## Al1 Ga2 In1 P4 (C2/m)
hybrid DFT (HSE06) results
volume: 18 Å³/atom

## Fe1 Nb1 Ta1 (Imma)
HISS results
remark: without LO-TO splitting
highest zone-center phonon: 366 cm-1

## Al1 In1 Zn2 (P4/mmm), on the lattice of InAlSn2
DFT-PBEsol results
density of states within about 0.2 eV of the Fermi level: 0.442 states/eV per atom
mean Fermi velocity: 10.78 10⁵ m/s
Drude plasma energy (mean over directions): 9.152 eV
Drude plasma energy (in the basal plane): 9.605 eV
Drude plasma energy (along c): 8.173 eV
resistivity times mean free path, ρλ (mean over directions): 7.628 10⁻¹⁶ Ω m²

## O2 S2 Sb4 Se1 Te1 (Cm)
rVV10 results
calculated band gap: 0.7 eV

## Cu1 Pd1 Sc2 (Fm-3m), on the lattice of PdCuAl2
DFT (r2SCAN) results
mean distance to the nearest neighbour: 2.604 Å
mean distance from the Sc site to its 8 nearest neighbours: 2.604 Å

## CaMgAgY (F-43m), +3.6% uniaxial strain along [110], other dimensions held
DFT (r2SCAN) results
mean distance to the nearest neighbour: 3.238 Å
shortest distance from Ag to its first shell of neighbours: 3.226 Å
longest distance from Ag to its first shell of neighbours: 3.341 Å

## Cd3 Ga2 In1 S3 Sb3 (Cm)
optPBE-vdW results
energy of mixing from CdGaSbS and CdInSbS in the R3m structure: -0.742 meV/atom

## Ag1 Ca1 Sb1 (F-43m)
PET-OMat-S (machine-learned potential) results
bulk modulus: 49 GPa

## Ag2 Ti1 (P6/mmm)
DFT-PBEsol results
density of states within about 0.2 eV of the Fermi level: 0.826 states/eV per atom
mean Fermi velocity: 3.886 10⁵ m/s
shear modulus (Hill average): 42.96 GPa
Young's modulus (Hill average): 116.1 GPa
elastic constant C11: 215.3 GPa
elastic constant C12: 119.0 GPa

## CoSi (cobalt monosilicide) (Immm), +1.12% shear strain between [010] and [001]
DFT (r2SCAN) results
lowest optical phonon at the zone centre (negative if imaginary): 184.8 cm⁻¹

## C2 Ca1 O6 Sr1 (R-3)
DFT (r2SCAN) results
volume: 13 Å³/atom
observed: C2 Ca1 O6 Sr1 (Pmc21): volume = 12.24 Å³/atom (diffraction)

## Be1 Te4 Zn3 (P3m1)
DFT (r2SCAN) results
lattice constant a: 4.233 Å
lattice constant c: 13.98 Å
density: 5.478 g/cm³
mean distance to the nearest neighbour: 2.573 Å

## half-Heusler TaFeSb (F-43m), +2.4% biaxial strain in the (111) plane, other dimensions held
DFT-PBEsol results
calculated smallest direct gap: 1.439 eV

## B2 Ge1 Mg1 O6 (R-3)
DFT-PBEsol results
volume: 9 Å³/atom

## C54-titanium disilicide, -1.2% biaxial strain in the (001) plane
DFT-PBEsol results
density of states within about 0.2 eV of the Fermi level: 0.365 states/eV per atom
energy relative to the unstrained cell: 4.409 meV/atom
mean in-plane stress, positive in tension: -4.540 GPa

## Ag1 Au1 Li2 S4 Ti1 (I222)
DFT (r2SCAN) results
calculated smallest direct gap: 1.720 eV

## Ga3 S2 Se1 Te3 Tl3 (P1)
DFT (LDA) results
remark: doubtful: it includes the strain energy of another functional's geometry
formation energy: -0.2 eV/atom

## As3 B2 In4 Sb3 (P3m1)
DFT-PBEsol results
remark: doubtful: differences from other cells or methods may come from unequal k-meshes, smearings or other settings; without LO-TO splitting
highest zone-center phonon: 580 cm-1

## Ba1 O4 Sr3 (Pm-3m)
N12-SX results
calculated smallest direct gap: 4.015 eV

## chalcopyrite-type zinc tin antimonide, -3% uniaxial strain along [110], other dimensions held
SOGGA results
energy relative to the unstrained cell: 7.852 meV/atom
uniaxial stress, positive in tension: -2.776 GPa

## AlB2-type TaB2 (P6/mmm), +2.4% biaxial strain in the (10-10) plane
DFT (r2SCAN) results
remark: doubtful; without LO-TO splitting
highest zone-center phonon: 807 cm-1

## Ru1 Ta5 (C2/m)
PET-OMat-S (machine-learned potential) results
volume: 17 Å³/atom

## Au2 Sn2 Sr1 (I4/mmm)
DFT (r2SCAN) results
resistivity times mean free path, ρλ (along c): 19.51 10⁻¹⁶ Ω m²

## Pt1 Si1 Ta1 (P63mc)
LDA (VWN) results
density of states within about 0.2 eV of the Fermi level: 0.645 states/eV per atom

## NaGeAs (P63mc)
hybrid DFT (HSE06) results
calculated smallest direct gap: 1.285 eV

## Sc3AgAl3Ge2 (P-62m)
DFT (LDA) results
density of states within about 0.2 eV of the Fermi level: 0.543 states/eV per atom

## As1 La2 Te1 (P4/mmm)
SevenNet-0 (machine-learned potential) results
formation energy: -1.6 eV/atom

## In2 Nb5 Ti1 (I4/mmm)
r2SCAN+SOC results
volume: 19 Å³/atom

## Bi1 In2 Se1 (R-3m)
rev-vdW-DF2 results
density of states within about 0.2 eV of the Fermi level: 0.488 states/eV per atom
mean Fermi velocity: 8.107 10⁵ m/s

## PtS (platinous sulfide) (P42/mmc), -1.5% uniaxial strain along [100], other dimensions held
revTPSS results
energy relative to the unstrained cell: 2.596 meV/atom
uniaxial stress, positive in tension: -2.984 GPa

## InAl3Sb2As2 (Cm), +1.6% biaxial strain in the (010) plane, other dimensions held
r2SCAN+D4 results
energy relative to the unstrained cell: 6.225 meV/atom
mean in-plane stress, positive in tension: 2.226 GPa

## Fe1 In2 Ru1 Sc2 (Amm2), +1.2% uniaxial strain along [100]
MACE-MPA-0 (machine-learned potential) results
remark: without LO-TO splitting
highest zone-center phonon: 238 cm-1